[revM11] rhombohedral Bi2Se3 (space group R-3m, #166), +1.5% uniaxial strain along [1-100]: computed E_gap = 5.32 eV [experiment: unstrained Bi2Se3 (R-3m): band gap = 0.29 eV]
[rev-vdW-DF2] rock-salt InN (space group Fm-3m, #225): DOS within ~0.2 eV of E_F = 0.114 states/eV per atom, Voigt–Reuss–Hill shear modulus = 98.08 GPa, Hill Young's modulus E_H = 244.4 GPa, elastic modulus C11 = 263.2 GPa, elastic modulus C12 = 108.9 GPa, elastic modulus C44 = 115.2 GPa
[r²SCAN] TiMg2O4 (space group Imma, #74), -2.4% biaxial strain in the (010) plane (remark: doubtful): reciprocal of the direction-averaged inverse hole effective mass = 2.039 m₀
[DFT-LDA] GaAl3Se6 (space group Cm, #8): computed smallest direct gap = 1.830 eV
[PBEsol+DMFT] Pd2Cr (space group P2_1/m, #11), -2.4% biaxial strain in the (001) plane: long-time d-shell moment in the paramagnet (maximum over sites) = 3.993 μB, largest instantaneous d-electron local moment = 4.138 μB
[GGA-PBEsol] MnNiSb2O8 (space group Cmmm, #65): heat of formation = -1.42 eV/atom
[PET-OMat-S (machine-learned potential)] T′-La2CuO4 (space group I4/mmm): mean atomic volume = 14.6 Å3/atom [experiment: La2CuO4 (Cmce): volume = 13.63 Å³/atom (diffraction)]
[PBEsol+D3(BJ)] C6H2F4O2 (space group P21/c), +3% biaxial strain in the (010) plane: effective mass of electrons = 0.64 m₀
[GGA-PBEsol] PbNi9Fe2 (space group P4/mmm, #123), on the lattice of Fe2Ni9Ge: magnetic moment per atom = 0.82 μB/atom
[r²SCAN] ZnNi2Co (space group P4/mmm, #123): computed E_gap = 0.00 eV
[HSE] InAlMn2 (space group P4/mmm, #123): computed E_gap = 0.00 eV
[r²SCAN] wurtzite InAs, +1.6% biaxial strain in the (10-10) plane: mean atomic volume = 29.1 Å3/atom [experiment: unstrained InAs (F-43m): volume = 27.79 Å³/atom (diffraction)]